PBE0@PBE run on (10-11) rhombohedral AlGaO3 surface in R-3, #148, 8.1 Å thick film finished: theoretical E_gap = 5.35 eV; vs experiment: AlGaO3 (alloy, R-3c): band gap 6.45 eV (film, XPS energy-loss onset)
HSE06@PBE run on NaLiCl2 in R-3m, (11-20) surface, 5.6 Å film finished: ionization potential = 7.19 eV
PBEsol run on (11-20) trigonal SSe2Zn3 surface in P3m1, #156, 6.0 Å thick film finished: ionization potential = 5.86 eV
PBEsol run on (110) orthorhombic ClFOPb2 surface in Cmme, #67, 8.0 Å thick film finished: electron affinity = 3.08 eV